Computed values

Within GGA-PBE, the (11-20) facet of ordered In0.5Ga0.5Sb (P3m1) (9.1 Å thin film) is found to have a theoretical minimum direct band gap of 0.976 eV. Experiment gives bulk In0.5Ga0.5Sb (alloy, F-43m) a band gap of 0.43 eV. The (100) facet of MgZn5O6 (magnesium zinc oxide) (C2) (4.8 Å thin film) was studied in PBE+D3(BJ), where its theoretical minimum direct band gap equals 1.937 eV. The (010) facet of ordered Mg0.25Cd0.25Zn0.5Te (Cm) (9.0 Å thin film) was studied in WC, where its theoretical minimum direct band gap equals 1.766 eV. A 2D sheet of MgSn3O4 (magnesium tin oxide) (Pmm2) (2 monolayers) was studied in HSE06@PBE, where its theoretical minimum direct band gap equals 2.176 eV. Within HSE, a 2D sheet of FeC2N2Te2 (C2/m) (layer count 1) is found to have a theoretical minimum direct band gap of 2.987 eV. The (11-20) facet of Ga4AlN3P2 (R3m) (3.4 Å thin film) was studied in GGA-PBEsol, where its theoretical minimum direct band gap equals 2.394 eV. B20 RuGe (P2_13) was studied in HSE03 (remark: doubtful: the step to a band edge, which was taken from another method's bands, may not hold here), where its theoretical minimum direct band gap equals 0.490 eV. Experiment gives it a band gap of 0.15 eV (B20 cubic, ceramic, electrical resistivity). A 2D sheet of lead selenide (Cmcm) (layer count 1) was studied in HSE06@PBE, where its theoretical minimum direct band gap equals 1.904 eV. Experimentally, bulk PbSe (rocksalt, Fm-3m) has a smallest direct gap of 0.29 eV (300 K). The (100) surface of Ga3Al2Sb5 (Imm2) (4.3 Å film) was studied in GGA-PBE, where its theoretical minimum direct band gap equals 1.332 eV. When Al0.4Ga0.6Sb (alloy, F-43m) is measured, the band gap is 1.16 eV (300 K, cast ingot, p-type 8.6e17 to 2.8e18 cm-3, optical). WSSe (R3m) was studied in r²SCAN+rVV10, where its theoretical minimum direct band gap equals 1.916 eV. In the lab, WSSe (alloy, P63/mmc) shows an optical gap of 1.77 eV (1 layer, micro-photoluminescence peak). Within HSE06@PBE, the (010) surface of MgZn2S3 (Cc) (17.2 Å film) is found to have a theoretical minimum direct band gap of 3.908 eV. Within r²SCAN, Mg2ZnO3 (magnesium zinc oxide) (I4/mmm) is found to have a theoretical minimum direct band gap of 4.151 eV. The (001) facet of β-sodium thioantimonate (17.8 Å thin film) was studied in r²SCAN, where its theoretical minimum direct band gap equals 2.505 eV. Sb2SSeTe (R3m) was studied in DFT-LDA, where its theoretical minimum direct band gap equals 0.566 eV. Within r²SCAN, the (0001) surface of beta-Si3N4 (P63/m) (4.4 Å film) is found to have a theoretical minimum direct band gap of 1.769 eV. As measured, bulk Si3N4 (Fd-3m) has a band gap of 4.85 eV (powder, soft X-ray emission and absorption). Within r²SCANh, the (100) facet of ordered InP0.6Sb0.4 (I-4m2) (8.7 Å thin film) is found to have a theoretical minimum direct band gap of 1.383 eV. Within GGA-PBE, alpha-germanium selenide is found to have a theoretical minimum direct band gap of 0.889 eV. In the lab, it shows a smallest direct gap of 1.21 eV (orthorhombic layered, 300 K, photoreflectance). A sheet of α-SnO (P4/nmm) (3 layers) was studied in r²SCAN+D3(BJ), where its theoretical minimum direct band gap equals 2.231 eV. In experiments on bulk SnO (P4/nmm), the smallest direct gap is 2.27 eV. Within DFT-LDA, a 2D sheet of ordered W0.5Mo0.5S1.5Se0.5 (Pm) (2 monolayers) is found to have a theoretical minimum direct band gap of 1.307 eV. A sheet of BP (P-6m2) (3 layers) was studied in DFT-LDA, where its theoretical minimum direct band gap equals 0.770 eV. Measurements on BP (F-43m) find a smallest direct gap of 4.25 eV (film, photo- and electroreflectance). The (100) facet of Mg3H2Cl4 (I4/mmm) (3.6 Å thin film) was studied in HSE06@PBE, where its theoretical minimum direct band gap equals 5.438 eV. The (0001) facet of alpha-quartz silica (P3_221) (9.1 Å thin film) was studied in HSE06@PBE, where its theoretical minimum direct band gap equals 5.790 eV. Measurements on bulk SiO2 (P42/mnm) find an optical gap of 8.75 eV (single crystal, 290 K, optical absorption threshold). Within GGA-PBEsol, the (11-20) facet of Al3P2As (P3m1) (9.8 Å thin film) is found to have a theoretical minimum direct band gap of 0.983 eV. Within PBE+D3(BJ), a sheet of Bi2Te2Se (R-3m) (3 layers) is found to have a theoretical minimum direct band gap of 0.378 eV. Measurements on bulk Bi2Te2Se (R-3m) find a band gap of 0.3 eV. Within PBEsol+D3, a 2D sheet of In3AlGa2S3Se3 (Cm) (3 monolayers) is found to have a theoretical minimum direct band gap of 0.650 eV. A 2D sheet of indium monotelluride (P6_3/mmc) (2 monolayers) was studied in PBE+D3(BJ), where its theoretical minimum direct band gap equals 1.073 eV. Measurements on InTe (P63/mmc) find a band gap of 2.1 eV (film, 1 layer, scanning tunnelling spectroscopy). Within HSE06@PBE, a (110) film of AlN (about 11 Å thick, with B for the outermost Al) is found to have a theoretical minimum direct band gap of 2.728 eV. Within HSEsol, a 2D sheet of ScSnSbTe4 (R3m) (layer count 1) is found to have a theoretical minimum direct band gap of 0.830 eV. Within HSE06@PBE, beta-sodium disulfide is found to have a theoretical minimum direct band gap of 2.263 eV. The (100) facet of rutile tin dioxide (P4_2/mnm) (4.8 Å thin film) was studied in HSE, where its theoretical minimum direct band gap equals 3.319 eV. As measured, bulk SnO2 (rutile, P42/mnm) has a band gap of 3.6 eV (direct, low temperature). A 2D sheet of BiSbSeTe2 (R3m) (layer count 1) was studied in HSEsol, where its theoretical minimum direct band gap equals 1.690 eV. Within r²SCAN+rVV10, the (11-20) surface of AlBN2 (P3m1) (5.7 Å film) is found to have a theoretical minimum direct band gap of 2.745 eV.